{"formula": "MnCoNiGe", "sg": "F-43m", "xc": "r2SCAN", "highest magnetic moment on any atom [μB]": 3.64, "μ0M [T]": 1.44, "magnitude of the spin polarization at the Fermi level [%]": 36, "energy of the lowest non-ferromagnetic order relative to the ferromagnetic state [meV per magnetic atom]": 106, "measured": "MnCoNiGe (alloy, Fm-3m): saturation moment per atom 1.025 μB (5 K, magnetisation isotherm to 50 kOe)"}